Simulation summary

Within DFT-PBE, KLuO₂ in R3̄m, no. 166 is found to have a volume per atom of 16 A^3/atom.

Within r2SCAN+rVV10, C₄Cl₆ in R3̄, no. 148 is found to have a volume per atom of 21 A^3/atom.

Within DFT (r2SCAN), Nb₃Rb₂Tc₃Te₆ in Pm, no. 6 is found to have a volume per atom of 29 A^3/atom.

Within DFT (r2SCAN), GdPdBi in F-43m is found to have a volume per atom of 25 A^3/atom.

AlMgMn₂Ni₄ in I4₁/amd, no. 141 was studied in DFT (r2SCAN), where its volume per atom equals 12 A^3/atom.

Within hybrid DFT (HSE06), Be₂F₈NaY in I4̄, no. 82 is found to have a volume per atom of 11 A^3/atom.

BaPtS₆Sc₂ in P1̄, no. 2 was studied in r2SCAN+rVV10, where its volume per atom equals 25 A^3/atom.

Within DFT (r2SCAN), O₁₄S₂Te₂Th₂ in P2₁/c, no. 14 is found to have a volume per atom of 15 A^3/atom. In experiments on O14S2Te2Th2 (P21/c), the volume is 13.85 Å³/atom (100 K, diffraction).

Mg₃Na₂Pb₂ in Ibam, no. 72 was studied in DFT (r2SCAN), where its volume per atom equals 26 A^3/atom.

Within DFT (r2SCAN), LiNaO₄Sb₂ in P1̄, no. 2 is found to have a volume per atom of 17 A^3/atom.

Within r2SCAN+rVV10, Be₂HfS₄ in P3̄m1, no. 164 is found to have a volume per atom of 19 A^3/atom.

Ba₂I₂P in C2/m, no. 12 was studied in r2SCAN+rVV10, where its volume per atom equals 41 A^3/atom.

Within r2SCAN+rVV10, MoO₃ in P4/nmm, no. 129 is found to have a volume per atom of 14 A^3/atom. As measured, MoO3 (Pnma) has a volume of 12.68 Å³/atom (diffraction).

Ag₃O₄P in Cm, no. 8 was studied in DFT (LDA), where its volume per atom equals 13 A^3/atom. Measurements on Ag3O4P (P-43n) find a volume of 13.68 Å³/atom (diffraction).

Br₂Cl₄Cs₂Mo in I4/mmm, no. 139 was studied in r2SCAN+U+rVV10, where its volume per atom equals 31 A^3/atom.

P₂Te₃ in Cm, no. 8 was studied in r2SCAN+D4, where its volume per atom equals 30 A^3/atom.

SnGeS2 in P63mc was studied in r2SCAN+rVV10, where its volume per atom equals 24 A^3/atom.

LaS₃Sc in Pnma, no. 62 was studied in DFT-PBE, where its volume per atom equals 23 A^3/atom.

Cd₄S₆Si in Cc, no. 9 was studied in r2SCANh, where its volume per atom equals 23 A^3/atom. As measured, it has a volume of 22.78 Å³/atom (diffraction).

Within r2SCANh, FeO₄Sb in I4₁md, no. 109 is found to have a volume per atom of 11 A^3/atom.

SbBr2Cl in Pnma was studied in r2SCAN+rVV10, where its volume per atom equals 32 A^3/atom.

Cs4Ni3IrO8 in Amm2 was studied in DFT (r2SCAN), where its volume per atom equals 23 A^3/atom.

As₂LiMnZn in I4̄, no. 82 was studied in DFT (r2SCAN), where its volume per atom equals 20 A^3/atom.

Co₅Fe₃Ti₄ in P6̄m2, no. 187 was studied in DFT (r2SCAN), where its volume per atom equals 13 A^3/atom.

Within r2SCAN+U+rVV10, Cl₅CrTl₃ in I4/mcm, no. 140 is found to have a volume per atom of 28 A^3/atom.

Within r2SCAN+rVV10, BaP₄ in P4₂/nmc, no. 137 is found to have a volume per atom of 30 A^3/atom.

Sc₃Sn in Pm3̄m, no. 221 was studied in DFT (r2SCAN), where its volume per atom equals 23 A^3/atom.

Within optB86b-vdW, Pt3Te2Se4 in C2/m is found to have a volume per atom of 22 A^3/atom.

Within r2SCAN+rVV10, stannite CuGaS₄Zn₂ is found to have a volume per atom of 19 A^3/atom. Measurements on it find a volume of 19.03 Å³/atom (299 K, diffraction).

Within rev-vdW-DF2, ordered ZrBr₀.₅Cl₀.₅ in P3m1, no. 156 is found to have a volume per atom of 23 A^3/atom.

Within DFT (r2SCAN), Mn₆Ni₁₆Si₇ G-phase is found to have a volume per atom of 12 A^3/atom. Measurements on it find a volume of 11.96 Å³/atom (diffraction).

LiLaTe in P63/mmc was studied in DFT-PBE, where its volume per atom equals 25 A^3/atom.